With r²SCAN, we obtain for ordered PtSi₀.₂₅Ge₀.₇₅ [Pm, monoclinic] a volume of 16.1 Å³/atom. With GFN1-xTB (tight binding), we obtain for CSi₅ [I4̄m2, tetragonal] a volume of 17.9 Å³/atom. Calculations on Zn₃P₂ (zinc phosphide) [Pn3̄m, cubic] with PET-OMat-S (machine-learned potential) yield a volume of 18.7 Å³/atom. Measurements on Zn3P2 (P42/nmc) find a volume of 18.59 Å³/atom (diffraction). With PBEsol, we obtain for L12 triiron aluminide [Pm3̄m, cubic] (magnetic moments reversed on every other (111) plane) a volume of 11.4 Å³/atom.